WMoSSe₃ in P3m1, point defect Sb_Mo, 1 of 4 replaced
functional: PBE+D3(BJ)
lattice constant a: 3.317 Å
lattice constant c: 12.50 Å
mean distance from the doped site to its 6 nearest neighbours: 2.669 Å
change in volume per atom: 3.561 %

SrAg₄Sb₂ in R3̄m
functional: r²SCAN
lattice constant a: 4.749 Å
lattice constant c: 25.35 Å
measured: a = 4.74, c = 25.029 Å (trigonal CaCu4P2-type, hexagonal setting, X-ray diffraction)

Sr₂PdO₃ in Immm
functional: GGA-PBE
lattice constant a: 3.586 Å
lattice constant b: 4.032 Å
lattice constant c: 12.89 Å
density: 5.876 g/cm³
mean distance to the nearest neighbour: 2.189 Å
shortest distance between two atoms: 2.016 Å
measured: a = 3.544, b = 3.97, c = 12.84 Å (diffraction, on the paper's own axes), density = 6.06 g/cm³ (X-ray density, X-ray powder diffraction)

ZrSnSSe3 in P3m1, Sb substituting for Se (site 3 of 3), under +2.4% of biaxial strain in the (0001) plane, 16.7% Sb
functional: rev-vdW-DF2
lattice constant a: 3.873 Å
lattice constant c: 11.89 Å
mean distance from the doped site to its 3 nearest neighbours: 3.042 Å
change in volume per atom: -0.789 %

Al₂NP in P3m1, point defect Se_P, 1 of 9 replaced
functional: GGA-PBEsol
lattice constant a: 3.471 Å
lattice constant c: 5.801 Å
mean distance from the doped site to its 4 nearest neighbours: 2.407 Å
change in volume per atom: 1.284 %

SrMg₂As₂ in P3̄m1, point defect In_Mg, (0001) biaxial strain ε∥ = -3% (ordered-cell indexing), 16.7% In
functional: GGA-PBE
lattice constant a: 4.311 Å
lattice constant c: 7.633 Å
mean distance from the doped site to its 4 nearest neighbours: 2.742 Å
change in volume per atom: 0.817 %

ordered Hf₀.₅Zr₀.₅Si in Pmn2₁
functional: GGA-PBEsol
lattice constant a: 3.770 Å
lattice constant b: 6.892 Å
lattice constant c: 5.243 Å
density: 7.945 g/cm³
mean distance to the nearest neighbour: 2.581 Å
shortest distance between two atoms: 2.457 Å

Ga₅Al₂Sb₇ in Imm2
functional: r²SCAN
lattice constant a: 4.350 Å
lattice constant b: 30.41 Å
lattice constant c: 6.141 Å

Ge (germanium), point defect In_Ge, 1 of 32 replaced
functional: GGA-PBEsol
lattice constant a: 5.711 Å
mean distance from the doped site to its 4 nearest neighbours: 2.570 Å
change in volume per atom: 1.248 %

HfZr₂N₃ in I4/mmm, point defect C_N (next to 4 Hf and 2 Zr), 6.67% C doping
functional: r²SCAN
lattice constant a: 3.230 Å
lattice constant c: 13.74 Å
mean distance from the doped site to its 6 nearest neighbours: 2.281 Å
change in volume per atom: 0.526 %

W2Mo2S5Se3 in Cm, Cr substituting for Mo (next to 5 S and 1 Se), 1 in 4
functional: PBE+D3(BJ)
remark: doubtful
lattice constant a: 25.34 Å
lattice constant b: 3.190 Å
lattice constant c: 5.513 Å
mean distance from the doped site to its 6 nearest neighbours: 2.353 Å
change in volume per atom: -1.000 %

HfZrTiN₃ in P3m1, point defect W_Ti, 1 of 4 replaced
functional: GGA-PBE
lattice constant a: 3.175 Å
lattice constant c: 7.690 Å
mean distance from the doped site to its 6 nearest neighbours: 2.214 Å
change in volume per atom: 0.113 %

InGa₂Al₂P₅ in Imm2, point defect Si_Al (site 2 of 2), 25% Si doping
functional: DFT-LDA
lattice constant a: 3.903 Å
lattice constant b: 3.869 Å
lattice constant c: 27.18 Å
mean distance from the doped site to its 4 nearest neighbours: 2.281 Å
change in volume per atom: -1.400 %

WMoS2Se2 in P3m1, P substituting for Se (next to 3 Mo), 1 in 8
functional: PBE+D3(BJ)
lattice constant a: 3.217 Å
lattice constant c: 12.20 Å
mean distance from the doped site to its 3 nearest neighbours: 2.413 Å
change in volume per atom: -1.420 %

MgCo₃O₄ in P2/m, point defect Al_Co (site 1 of 2), 1 of 12 replaced
functional: GGA-PBEsol
lattice constant a: 3.000 Å
lattice constant b: 2.908 Å
lattice constant c: 8.248 Å
mean distance from the doped site to its 6 nearest neighbours: 1.926 Å
change in volume per atom: 0.271 %

Ta₃Ga₂ in P4/mbm
functional: GGA-PBE
lattice constant a: 6.925 Å
lattice constant c: 3.518 Å

ordered In₀.₅Al₁.₅O₃ in R3
functional: GGA-PBEsol
lattice constant a: 4.963 Å
lattice constant c: 13.32 Å
density: 5.116 g/cm³
mean distance to the nearest neighbour: 1.898 Å
mean distance from Al to its 6 nearest neighbours: 1.935 Å

WSSe in P-3m1, under +1.5% of biaxial strain in the (0001) plane (on the ordered crystal's own axes)
functional: PBE+D3(BJ)
lattice constant a: 3.264 Å
lattice constant c: 12.40 Å

ScSbO₄ in I4̄, point defect F_O, 6.25% F doping
functional: GGA-PBEsol
lattice constant a: 6.047 Å
lattice constant c: 8.802 Å
mean distance from the doped site to its 2 nearest neighbours: 2.157 Å
change in volume per atom: 1.140 %

Ta₂NiS₅ (tantalum nickel sulfide) in Cmcm
functional: PBE+D3(BJ)
lattice constant a: 3.365 Å
lattice constant b: 11.99 Å
lattice constant c: 15.01 Å
density: 6.370 g/cm³
mean distance to the nearest neighbour: 2.338 Å
mean spacing of the layers: 5.995 Å
measured: a = 3.415, b = 12.146, c = 15.097 Å (orthorhombic, earlier experimental structure determination, on the paper's own axes)

Bi₂InSbTe₆, 2D sheet
functional: GGA-PBEsol
lattice constant a: 4.277 Å
lattice constant b: 7.379 Å
height between the outermost atoms: 7.384 Å

β-Ge3N4 in P63/m, Bi substituting for Ge, 1 in 12
functional: GGA-PBEsol
lattice constant a: 8.171 Å
lattice constant c: 3.136 Å
mean distance from the doped site to its 4 nearest neighbours: 2.147 Å
change in volume per atom: 3.724 %

ordered Ge₀.₇₅Si₀.₂₅O₂ in Cmmm
functional: GGA-PBE
lattice constant a: 6.249 Å
lattice constant b: 6.268 Å
lattice constant c: 5.723 Å

Ti₂IrCo₂Al in Amm2
functional: GGA-PBEsol
lattice constant a: 3.860 Å
lattice constant b: 3.763 Å
lattice constant c: 10.84 Å
density: 9.130 g/cm³
mean distance to the nearest neighbour: 2.522 Å
shortest distance between two atoms: 2.491 Å

CaPd2P2 in I4/mmm
functional: r²SCAN
lattice constant a: 4.149 Å
lattice constant c: 9.695 Å
measured: a = 4.147 Å (ThCr2Si2 type, X-ray powder diffraction)

KFe₂S₃ in Cmcm
functional: GGA-PBEsol
remark: doubtful
lattice constant a: 8.526 Å
lattice constant b: 10.70 Å
lattice constant c: 5.086 Å
measured: a = 9.049, b = 11.019, c = 5.431 Å (diffraction, on the paper's own axes)

SnS₂ (stannic sulfide) in I4̄2d
functional: GGA-PBE
lattice constant a: 6.108 Å
lattice constant c: 9.874 Å
density: 3.296 g/cm³
mean distance to the nearest neighbour: 2.435 Å
shortest distance between two atoms: 2.435 Å
measured: SnS2 (berndtite, P-3m1): density = 4.5 g/cm³ (synthetic)

LiSrSbS₃ in P2₁/c, point defect Cd_Li, 1 of 4 replaced
functional: GGA-PBE
lattice constant a: 5.991 Å
lattice constant b: 12.35 Å
lattice constant c: 8.061 Å
mean distance from the doped site to its 4 nearest neighbours: 2.661 Å
change in volume per atom: -0.634 %

ordered Ba₀.₅Sr₀.₅F₂ in R3̄m, point defect Y_Ba, 1 of 4 replaced
functional: GGA-PBE
lattice constant a: 4.233 Å
lattice constant c: 20.80 Å
mean distance from the doped site to its 8 nearest neighbours: 2.328 Å
change in volume per atom: -3.953 %

Co₂HfSi₂ in I4/mmm, point defect Zr_Hf, biaxially strained by -1.5% in the ordered crystal's own (001) plane, 1 out of 5
functional: GGA-PBE
lattice constant a: 3.680 Å
lattice constant c: 9.717 Å
mean distance from the doped site to its 16 nearest neighbours: 2.953 Å
change in volume per atom: 0.171 %

ordered Sn₀.₂₅Si₀.₇₅ in P3m1, point defect Sb_Sn, 1 of 9 replaced
functional: GGA-PBE
lattice constant a: 4.060 Å
lattice constant c: 6.707 Å
mean distance from the doped site to its 4 nearest neighbours: 2.602 Å
change in volume per atom: -0.011 %

ordered W₀.₅Mo₀.₅Si₂, film, in (010) orientation,, film thickness ca. 8 Å, Miller indices {001} referred to the underlying tetragonal lattice
functional: GGA-PBE
lattice constant a: 4.558 Å
lattice constant b: 4.560 Å
mean distance to the nearest neighbour: 2.545 Å
height between the outermost atoms: 6.362 Å